Simulation summary

Crystal & Symmetry & System & observed & Functional & Remark & Result \\
\hline
osmium & P6$_3$/mmc & +1.6% biaxial strain in the (0001) plane & unstrained Os (P63/mmc): band gap 0 eV (a metal, no gap) & DFT-PBE & - & theoretical bandgap 0.0 eV \\
ZrC$_2$ & P6/mmm & - & - & SCAN & - & mean density of states in a window of roughly ±0.2 eV centred on E$_F$ 0.291 states/eV per atom; ⟨v$_F$⟩ 8.647 10⁵ m/s \\
TiNbC & P3m1 & - & - & DFT-r2SCAN & - & heat of formation -0.7 eV atom⁻¹ \\
D022 vanadium trialuminide & I4/mmm & -2.4% uniaxial strain along [110], other dimensions held & - & DFT-r2SCAN & doubtful & mean density of states in a window of roughly ±0.2 eV centred on E$_F$ 0.151 states/eV per atom \\
B2 HfRu & Pm-3m & - & volume 16.77 Å³/atom (diffraction) & WC & - & V/N 17 A^3/atom \\
MoW$_2$ & Immm & - & - & DFT-PBEsol & - & heat of formation 0.4 eV atom⁻¹ \\
Ti$_2$VC$_2$N & I4mm & - & - & DFT-PBEsol & - & lattice parameter a 2.966 Å; c-axis lattice parameter 12.68 Å; ρ 5.497 g/cm^3; mean nearest-neighbour distance 2.085 Å \\
RbLuS2 & R-3m & - & volume 26.25 Å³/atom (293 K, diffraction) & DFT-PBEsol & - & V/N 25 A^3/atom \\